DFT results

crystal; space group; case; functional; remark; result; measured
Sn₂GePb₉; P3m1, trigonal; -; LDA; -; K0 38 GPa; -
KCuSe (potassium copper selenide); P6₃/mmc, hexagonal; -; GGA-PBEsol; -; formation energy -0.7 eV/atom; -
B1 ZnS; -; -; HSE; -; theoretical VBM–CBM gap 0.7 eV; ZnS (β, zincblende, F-43m): band gap 3.84 eV
Ti₃MoAl₂ intermetallic; P4/mmm, tetragonal; -; mBEEF; -; theoretical VBM–CBM gap 0.0 eV; -
PbSiO₄; P2/c, monoclinic; -; PET-OMat-S (machine-learned potential); -; V/N 11 Å³/atom; -
AlMoSiN; P63mc; -; PBEsol+DMFT; -; "largest lasting magnetic moment of any d shell in the paramagnetic regime 0.141 Bohr magnetons; largest equal-time local magnetic moment of any d shell 1.727 Bohr magnetons; QP mass enhancement 1.113"; -
BaPdAgSnGe; Imm2; -; optB86b-vdW; -; V/N 24 Å³/atom; -
LiNbOsSn intermetallic; F-43m, cubic; -; r²SCAN; -; theoretical VBM–CBM gap 0.5 eV; -
TaCo2B2; I4/mmm; -; HSE03; without LO-TO splitting; highest-frequency Γ mode without LO–TO splitting 652 cm-1; -
CuC₂N₃; Cmcm, orthorhombic; under biaxial strain of -1% in the (001) plane; HSE06+D3; -; theoretical smallest direct gap 4.030 eV; -
CoB; Pnma; -; TM; doubtful: it includes the strain energy of another functional's geometry; formation energy -0.5 eV/atom; -
ScZrGa intermetallic; P4/nmm, tetragonal; -; GGA-PBEsol; without LO-TO splitting; highest-frequency Γ mode without LO–TO splitting 218 cm-1; -
TiAgAl₅ intermetallic; P4/mmm, tetragonal; -; r²SCAN; -; DOS within ~0.2 eV of EF 0.366 states/eV per atom; -
Cu₂CdSiSe₂Te₂; Fmm2, orthorhombic; -; GGA-PBEsol; -; V/N 25 Å³/atom; -
In₇Pb₂ intermetallic; P-31m, trigonal; -; HSE; -; V/N 28 Å³/atom; -
LaYInZn intermetallic; F-43m, cubic; -; SCAN+rVV10; -; V/N 27 Å³/atom; -
Nb₃Cu intermetallic; Cmmm, orthorhombic; using the Nb₃Pd cell parameters; GGA-PBEsol; -; electron-phonon resistivity at 300 K 22 μΩ-cm; -
W2Cu; Fmmm; -; EAM (force field); "doubtful: it relaxed to a cell whose proportions differ from the given one's by over 8%; without LO-TO splitting"; highest-frequency Γ mode without LO–TO splitting 227 cm-1; -
TlBiS2; R-3m; -; GGA-PBEsol; -; theoretical VBM–CBM gap 0.2 eV; band gap 0.4 eV
AsOCl; P4/nmm, tetragonal; -; rev-vdW-DF2; without LO-TO splitting; highest-frequency Γ mode without LO–TO splitting 514 cm-1; -
TiPtTe₄ (titanium platinum telluride); P-3m1, trigonal; -; HSE06+D3(BJ); without LO-TO splitting; highest-frequency Γ mode without LO–TO splitting 293 cm-1; -
ReIr₅ intermetallic; Cmmm, orthorhombic; under biaxial strain of +1.5% in the (001) plane; OFR2; -; V/N 14 Å³/atom; -
LaFeGe₃ (lanthanum iron germanide); I4mm, tetragonal; -; GGA-PBEsol; -; wavenumber of the lowest-lying optical phonon at the Brillouin zone centre (negative if imaginary) 106.5 cm-1; -
MgZnCdSe₃ (magnesium zinc cadmium selenide); P1, triclinic; -; GGA-PBEsol; -; V/N 25 Å³/atom; -
Sc2InAl2N5; R3m; -; r²SCAN+D3(BJ); -; direction-averaged hole mass mh (harmonic mean) 0.650 mₑ; -
In₃BN₃P; P3m1, trigonal; under biaxial strain of -2% in the (11-20) plane; MACE-MPA-0 (machine-learned potential); -; wavenumber of the lowest-lying optical phonon at the Brillouin zone centre (negative if imaginary) 44.08 cm-1; -
ZrRh₂Ag intermetallic; P4/mmm, tetragonal; -; rev-vdW-DF2; -; wavenumber of the lowest-lying optical phonon at the Brillouin zone centre (negative if imaginary) 118.1 cm-1; -
MgGeN2; R3m; -; HSE; -; theoretical smallest direct gap 1.472 eV; MgGeN2 (Pna21): band gap 4.28 eV (film, optical transmittance)
SrCoO₂ (strontium cobalt oxide); P3₁21, trigonal; -; HSE; -; magnetic moment 0.8 μ_B/atom; -
MgNbOsGa; F-43m; -; GGA-PBEsol; doubtful; "relative permittivity εr (electronic contribution, averaged over directions) 27.95; polarization-averaged long-wavelength refractive index 5.287"; -
Hf₂MnPd intermetallic; Fm-3m, cubic; -; HSE; -; theoretical VBM–CBM gap 0.0 eV; -
Ba3In2As3P; C2; at 2 GPa; HISS; -; V/N 30 Å³/atom; -